Simulation summary

Li4SrSb2 (R-3m, No. 166) by DFT (LDA) -> effective mass of electrons 0.35 m_e
Mg4SSe2Te (P-4m2) by r2SCAN0 -> calculated E_g^dir 3.976 eV
SrCaNBr (P63mc, No. 186) by DFT-PBEsol -> static dielectric constant κ 14.5
NaBaSF (P4/nmm, No. 129) by DFT-PBEsol -> bulk modulus 43 GPa
NaLaSe2 (R-3m, No. 166) by PBE0@PBE -> calculated VBM–CBM gap 3.59 eV
antiperovskite Sr3SnO, +0.8% uniaxial strain along [001] by PBEsol+D3 -> mean atomic volume 26.1 Å³/atom
B1 ZnO, -0.75% uniaxial strain along [001] by DFT-r2SCAN -> mean atomic volume 9.8 Å³/atom; vs experiment: unstrained ZnO (P63mc): volume 11.90 Å³/atom (293 K, diffraction)
YFe2GeSi (I4mm, No. 107) by rMS-RPBEl (remark: doubtful) -> ΔH_f -0.54 eV per atom
NiAgSn8 (C222, No. 21) by DFT-r2SCAN -> minimum optical phonon frequency ω_min at the Γ point (imaginary modes negative) 37.36 1/cm
tetragonal SiS2 (I-42d, No. 122), -0.8% biaxial strain in the (110) plane by DFT-HSE06 -> calculated VBM–CBM gap 4.18 eV
In5NAs4 (R3m) by DFT-HSE06 -> calculated VBM–CBM gap 0.00 eV
FeZn3Te4 (P-42m, No. 111) by DFT (LDA) -> density of electronic states g(E) within roughly 0.4 eV on either side of the Fermi level 0.404 states/eV per atom, largest atomic spin magnetic moment 3.283 μ_B